Simulation summary

## BaScInWO₆ (F4̄3m, cubic)
DFT (r2SCAN) results
ΔHf: -2.71 eV per atom

## CsB₂AsO₆ (Pna2₁, orthorhombic)
DFT (r2SCAN) results
volumetric mass density: 3.80 g/cm³
cohesive energy (E_coh): 5.39 eV per atom

## KGaV₂O₇ (P2₁/c, monoclinic)
r2SCAN+U results
ΔHf: -2.34 eV per atom

## Cs₃WMoN₅ (R3c, rhombohedral)
hybrid DFT (HSE06) results
computed electronic band gap: 2.32 eV

## CaMgSi₄ (Immm, orthorhombic)
DFT (r2SCAN) results
spectral width of the hyperbolic region: 0.26 eV
CIELAB chroma: 5
L*: 74
CIELAB a*: 4
CIE 1976 colour parameter b*: -3
minimum plasma frequency over polarization directions: 4.00 eV

## Mg₃Se₄ (P3̄m1, trigonal), gap: HSE06, wavelength: 310, period: 100, width: 30, height: 150
Meep, on r2SCAN+rVV10 with the gap of HSE06 results
WGP extinction ratio at 310 nm: 11.8 dB
wire grid polarizer transmission (310 nm): 73 %

## Sr₂LaAl₂NbO₉ (P3̄m1, trigonal)
hybrid DFT (HSE06) results
total magnetic moment per atom: 0.00 Bohr magnetons per atom

## LuNi2CuZn2 (Cmmm)
DFT (r2SCAN) results
intrinsic resistivity at 300 K: 10.0 micro-ohm cm

## YThB₅(111) (P2₁/c, monoclinic)
DFT (r2SCAN) results
WF: 2.60 eV

## Y₂Zr₂N₃ (C2/m, monoclinic)
DFT (r2SCAN) results
volumetric mass density: 6.16 g/cm³
decomposition energy ΔEd (compound minus competing phases): 42 meV per atom
cohesive energy (E_coh): 6.53 eV per atom
DOS at EF: 0.33 per eV per atom

## dysprosium arsenide (Fm3̄m, cubic)
DFT-PBEsol results
G-modulus: 56 GPa
elastic modulus: 138 GPa

## NbTeCl₃OF₄ (Cm, monoclinic)
r2SCAN+rVV10 results
volumetric mass density: 3.80 g/cm³
decomposition energy ΔEd (compound minus competing phases): 40 meV per atom
cohesive energy (E_coh): 4.15 eV per atom

## InGaGeAs₂(100) (Imm2, orthorhombic)
r2SCAN+rVV10 results
specific surface energy: 0.82 J/m2

## NaBiFeNbO₆ (R3, rhombohedral)
r2SCAN+U, with HSE06's ε∞ results
highest phonon frequency at Γ with the non-analytical term correction: 834 cm-1

## Au₃InO₆ (C2/m, monoclinic)
DFT (r2SCAN) results
mean atomic volume: 13.7 Å³/atom

## palladium dioxide (P3̄m1, trigonal)
DFT (r2SCAN) results
total magnetic moment per atom: 0.00 Bohr magnetons per atom

## HfTiC₂ (R3̄m, rhombohedral)
DFT (r2SCAN) results
electrical resistivity due to phonon scattering at 300 K in the direction of highest conductivity, calculated with r²SCAN: 13.00 micro-ohm cm
ρ_max/ρ_min over crystal directions in r2SCAN: 1.10
phonon contribution to the resistivity at 77 K (Ziman formula, r2SCAN meta-GGA): 0.78 micro-ohm cm
phonon-limited TCR at 300 K: 0.518 % per K
Drude relaxation time at 300 K (r2SCAN): 25.0 fs
r2SCAN plasma frequency: 3.76 eV

## RuInGa2 (P21/c)
r2SCAN+rVV10 results
G-modulus: 66 GPa
elastic modulus: 165 GPa

## brannerite cadmium metavanadate
r2SCANh results
total magnetic moment per atom: 0.00 Bohr magnetons per atom

## MgBe₃Te₄ (Pmn2₁, orthorhombic)
DD-r2SCANH with spin-orbit coupling results
DD-r²SCANH Eg(min. direct) − Eg(fundamental): 0.00 eV

## tantalum diselenide (P6̄m2, hexagonal)
optB86b-vdW results
mean atomic volume: 21.9 Å³/atom
experiment: TaSe2 (P63/mmc): volume 21.67 Å³/atom (diffraction)

## Mg₅Ag₂Sb₄ (P4̄2m, tetragonal)
DFT (r2SCAN) results
bulk modulus K: 46 GPa

## orthorhombic perovskite sodium magnesium hydride(100)
DFT (r2SCAN) results
specific surface energy: 0.58 J/m2

## ammonium chloride (P4/nmm, tetragonal)
hybrid DFT (HSE06) results
computed minimum direct band gap: 6.60 eV